First-principles data

formula & symmetry & case & functional & remark & result & experiment \\
\hline
BaAl2HfO6 & P4/mmm & at 1.5 GPa & DFT-r2SCAN & doubtful & lattice constant c 7.419 Å & - \\
InAl2As3 & P3m1 & - & GW (G₀W₀@LDA) & - & calculated direct band gap 1.181 eV & - \\
RuCo2NiSi8 & C2/m & (010) in-plane biaxial strain of +1% & TPSS & doubtful: the average over energy may be far from the value at the Fermi level itself, and can even change the other way & electronic DOS in a window of about ±0.4 eV centered on the Fermi energy 0.368 states/eV per atom & - \\
Co2ZrSi2 & I4/mmm & - & MS2 & - & electronic DOS in a window of about ±0.2 eV centered on the Fermi energy 0.395 states/eV per atom & - \\
rhodochrosite (manganous carbonate) & - & - & DFT-r2SCAN & doubtful & hole effective mass (harmonic mean over directions) 3.616 mₑ & - \\
Pb2SbTaO6 & Amm2 & - & DFT-PBE & - & calculated direct band gap 1.107 eV & - \\
IrWO5 & Amm2 & - & CHGNet 0.3.0 (machine-learned potential) & without LO-TO splitting & highest Γ-point phonon frequency 826 cm-1 & - \\
2H-carborundum & P63mc & initialized in the wurtzite phase & rev-vdW-DF2 & - & ΔE (vs. P3m1 phase) -822.0 meV atom⁻¹ & - \\
ordered Ga0.5Al0.5N & P3m1 & ordered, space group P3m1, 50% unlike pairs & HSE06@PBE & - & calculated band gap 4.22 eV & - \\
WZ gallium monoarsenide & - & - & DFT-PBE & - & calculated band gap 0.50 eV & GaAs (F-43m): band gap = 1.37 eV (surface-barrier photoresponse) \\
ordered AlP0.25As0.375Sb0.375 & P3m1 & uniaxially strained by +1.2% along [0001] & HSE06@PBE & - & calculated direct band gap 0.878 eV & - \\
CdSnTe2 & P4mm & - & rev-vdW-DF2 & - & density 6.440 g/cm3; average nearest-neighbor distance ⟨dNN⟩ 2.986 Å; unit-cell edge length a 5.573 Å; lattice constant c 4.037 Å; mean distance d_avg of the 4 nearest atoms from the Te site 3.044 Å & - \\